First-principles data

According to HSE06, ordered Sr0.25Ca1.75Ni (space group P1) ((100) biaxial strain, ε = +1.5%) has a theoretical band gap of 0.00 eV.

At the HSE06 level, Sc2CoAlO6 (space group R3) shows a theoretical band gap of 4.30 eV.

According to HSE12s, Ba3Mg6Pt3Ag2Au (space group Fmm2) ((010) biaxial strain, ε = -3%) has a theoretical band gap of 0.00 eV.

According to LDA, Zr3Co2Cu3 (space group P-62m) (uniaxially strained by -2.25% along [0001], zero transverse strain) has a theoretical band gap of 0.00 eV.

At the r2SCAN+D3(BJ) level, UO2F2 (uranyl fluoride) (space group R-3m) shows a theoretical band gap of 2.72 eV.

At the GW (G0W0@r2SCAN) level, MgHg3S4 (space group C2/m) (on the lattice of MgHg3Se4) shows a theoretical band gap of 1.65 eV.

According to GW (G0W0@PBEsol), C14H8S2 (space group P21/c) has a theoretical band gap of 4.27 eV. When C14H8S2 (P21/c) is measured, the optical gap is 3.25 eV (powder, absorption edge in diffuse reflectance).

According to optB88-vdW, Sr (strontium) (space group Im-3m) ((111) biaxial strain, ε = +1.5%) has a theoretical band gap of 0.00 eV. In experiments on unstrained Sr (fcc, Fm-3m), the band gap is 0 eV (a metal, no gap).

At the B1WC level, XeF2 (xenon difluoride) (space group I4/mmm) shows a theoretical band gap of 4.61 eV.

At the r2SCAN level, Mn4Ga (space group I4/m) shows a theoretical band gap of 0.00 eV.

At the r2SCAN+rVV10 level, MnAl6Pb2 (space group P-62m) shows a theoretical band gap of 0.00 eV.

At the r2SCAN level, ordered MgSn0.5Si0.5N2 (space group I-4) ((001) biaxial strain, ε = -3%) shows a theoretical band gap of 2.78 eV.